- ZrNi4Sb2 (P4_2/mnm, No. 136): DFT-LDA bulk modulus 176 GPa
- Sr2FeO3F (P4/nmm, No. 129): r2SCAN+U cell volume per atom 14.0 Å^3/atom; vs lab value: volume 14.05 Å³/atom (293 K, diffraction)
- Nowotny–Juza LiZnN: HSE06 hybrid DFT theoretical E_g (direct) 1.95 eV; vs lab value: band gap 1.98 eV (photoacoustic spectroscopy)
- RuIrSb2Te2 (P2_1, No. 4): r2SCAN meta-GGA cell volume per atom 22.3 Å^3/atom
- TaPd2Cu (P4/mmm): r2SCAN meta-GGA formation enthalpy -0.25 eV/atom
- V5Ni2Ru (P-4m2): r2SCAN meta-GGA ρ 7.85 g/cm^3, energy above the convex hull of competing phases 40 meV/atom, E_coh per atom 5.10 eV/atom, density of states at the Fermi level 0.89 per eV per atom
- CuMoN2 (P-6m2, No. 187): r2SCAN meta-GGA cell volume per atom 11.2 Å^3/atom
- Ag3F5 (C2/m): r2SCAN meta-GGA formation enthalpy -1.28 eV/atom
- CsGdF4 (Cmcm): r2SCAN meta-GGA shear elastic modulus 13 GPa, Young's modulus 33 GPa
- KCuMgSnS4 (P3_1, No. 144), Cu-site Ni: the study of a defect (r2SCAN, along one configuration coordinate) width of the acceptor-related luminescence band at room temperature 0.30 eV, HR factor of the defect 9.1
- CuGeO3 (P2/m): r2SCAN+U+rVV10 shear elastic modulus 22 GPa, Young's modulus 55 GPa
- Sn2Ge3Si14 (C222_1, No. 20): HSE06 hybrid DFT theoretical E_gap 1.12 eV
- HfTiMo (P3m1): r2SCAN meta-GGA ρ 9.99 g/cm^3, energy above the convex hull of competing phases 85 meV/atom, E_coh per atom 5.57 eV/atom, density of states at the Fermi level 0.86 per eV per atom
- fergusonite LuNbO4: HSE06 hybrid DFT cell volume per atom 11.9 Å^3/atom
- Ag24OS7Br8 (P-1, No. 2), (101) facet: r2SCAN meta-GGA (remark: perhaps lowered by a distortion) surface energy σ 0.17 J m⁻²
- Mn2IrAu (P4/mmm, No. 123): r2SCAN meta-GGA largest atom-resolved magnetic moment 3.90 μB, spontaneous magnetization 0.00 T, abs((N_↑ − N_↓)/(N_↑ + N_↓)) at E_F 0.00 %, E(lowest non-FM order) − E(FM) -201 meV per magnetic atom
- TiNi6Pt4ZnAl8 (P4/mmm, No. 123): r2SCAN meta-GGA cell volume per atom 12.9 Å^3/atom
- MnNi2CdSb2 (I-42d), (213) surface: r2SCAN meta-GGA surface energy σ 1.07 J m⁻²
- Ni2Te (C2/m): r2SCAN meta-GGA (remark: the magnetic order is undecided) net magnetization 0.11 μ_B/atom
- CeHfO2N (Pna2_1, No. 33): r2SCAN meta-GGA net magnetization 0.00 μ_B/atom
- Ba3NiO4 (Cmcm, No. 63): r2SCAN meta-GGA cell volume per atom 18.5 Å^3/atom
- K2SrTeI2 (Ibam, No. 72): HSE06 hybrid DFT theoretical E_g (direct) 3.55 eV
- Ba4GeTe2 (I-42d): HSE06 hybrid DFT theoretical E_gap 1.02 eV
- ScIr2O6 (P-31m, No. 162): r2SCAN meta-GGA elongation of the equilibrium crystal shape 1, equilibrium morphology flatness 1.7, average surface energy γ_avg of the Wulff particle 1.24 J m⁻², formation energy at a particle size of 5 nm -1.479 eV/atom, sphericity of the Wulff shape 0.91